Computed values

Within PBE, a sheet of PbSb2Se2Te2 (remark: doubtful) is found to have a valence band maximum below the vacuum level of 5.46 eV.
Within PBEsol+D3(BJ), gamma-P3N5 in Imm2 (-2.4% equibiaxial strain in (001)) is found to have an atomic volume of 8.7 Å^3/atom. In the lab, unstrained P3N5 (Imm2) shows a volume of 9.25 Å³/atom (diffraction).
Within r2SCAN, VRuSi in F-43m (on the lattice of VNiSi) is found to have a theoretical band-gap energy of 0.00 eV.
Within PBE+rVV10L, a two-dimensional crystal of SnSSe (remark: doubtful) is found to have a valence band maximum below the vacuum level of 6.34 eV.
ordered Hg0.125Zn0.875Te in Pm was studied in r2SCAN+D4 (remark: doubtful: it includes the strain energy of another functional's geometry), where its heat of formation equals -0.50 eV per atom.
rock-salt LiH (uniaxially strained by -3% along [110]) was studied in PBE (remark: without LO-TO splitting), where its highest phonon wavenumber at q = 0 (without LO–TO splitting) equals 652 cm⁻¹. Measurements on unstrained LiH (Fm-3m) find a highest zone-centre phonon of 592.4 cm⁻¹.
Within MACE-MPA-0 (machine-learned potential), PbSi3C3Sn in P3m1 (remark: doubtful: it includes the strain energy of another functional's geometry) is found to have a heat of formation of 0.01 eV per atom.
Within PET-MAD-S 1.6 (machine-learned potential), antiperovskite Sc3InN in Pm-3m (-4.5% biaxial strain in (001), no Poisson relaxation) is found to have a frequency of the lowest Γ-point optical mode (negative values denote imaginary frequencies) of 173.8 cm⁻¹.
ScLuO3 in R-3c (using the YLuO3 cell parameters) was studied in PBEsol, where its electron band mass equals 0.60 m_0.
Within HSE06, a two-dimensional crystal of MgSn3O4 (remark: doubtful) is found to have an electron affinity χ of 2.37 eV.
Within r2SCAN, K2GeBr6 in P2_1/c is found to have a relative energy E_rel (reference: P4/mnc structure) of -1.62 meV per atom.
Within PBE, W2Al in P4_2/mnm is found to have a ρ of 14.20 g/cm3, an average nearest-neighbour interatomic distance of 2.566 Å, a unit cell dimension a of 9.595 Å, a c of 5.014 Å and an avg. 1NN shell distance (W site) of 2.885 Å.
Within LDA, corundum-type Ti2O3 in R-3c (remark: doubtful) is found to have an electronic DOS in a window of about ±0.2 eV centered on the Fermi energy of 0.407 states/eV per atom.
Within SevenNet-l3i5 (machine-learned potential), SrCdZnAs2 in P3m1 is found to have an atomic volume of 25.0 Å^3/atom.
TiVO4 in P2_1/c was studied in r2SCAN, where its maximum local spin moment equals 0.984 μ_B.
tetragonal ZrO2 (uniaxially strained by -1.5% along [110]) was studied in GW (G0W0@PBE), where its theoretical lowest direct bandgap equals 5.633 eV. When ZrO2 (tetragonal, P42/nmc) is measured, the smallest direct gap is 5.87 eV (film, nanostructure, 5 nm layers in Al2O3 nanolaminate, Al2O3 absorption subtracted, optical transmission and reflection).